Calculated properties

| Formula | Space group | System | Functional | Remark | Result | observed |
|---|---|---|---|---|---|---|
| Al2 O6 Sn1 Sr1 | P-3m1, no. 164 | - | MACE-MPA-0+D3(BJ) (machine-learned potential) | - | elastic modulus C44 91.19 GPa; ν_VRH 0.358 | - |
| Co4Ni3Ga | I4/mmm | -0.5% biaxial strain in the (001) plane | DFT-PBEsol | - | lattice strain perpendicular to the (001) planes 0.611 % | - |
| Al3 U1 | Pm-3m, no. 221 | +0.75% uniaxial strain along [001] | TM | not the ground state | V/N 19 A^3/atom | unstrained Al3 U1 (Pm-3m): volume 19.23 Å³/atom (diffraction) |
| Ag1 B1 C4 N4 | P-43m, no. 215 | at 1.5 GPa | DFT-HSE06 | - | calculated bandgap energy 6.0 eV | - |
| Hg2 Mg5 Se7 | R3m, no. 160 | - | PET-OMat-S (machine-learned potential) | - | V/N 28 A^3/atom | - |
| Bi1 O6 Sr3 | R-3, no. 148 | - | SCAN | doubtful: it includes the strain energy of another functional's geometry | E_form -2.2 eV per atom | - |
| Co2 Ga1 Ni1 | P4/mmm, no. 123 | - | DFT (LDA) | - | V/N 11 A^3/atom | - |
| CoNiRhSe4 | Cm | - | PET-OMat-S (machine-learned potential) | - | V/N 17 A^3/atom | - |
| AgCuCl6 | R-3 | at 1.5 GPa | DFT-PBEsol | - | V/N 20 A^3/atom | - |
| Al3 As5 In4 N2 | R3m, no. 160 | - | DFT-PBEsol | - | density of states within about 0.4 eV of the Fermi energy 0.108 states/eV per atom | - |
| MgMnSi | P4/nmm | - | rVV10 | without LO-TO splitting | highest-frequency Γ mode without LO–TO splitting 361 cm⁻¹ | - |
| C10H10O2S2 | C2/c, no. 15 | -1.5% biaxial strain in the (010) plane | r²SCAN+rVV10 | - | calculated direct gap E_g,dir 3.785 eV | - |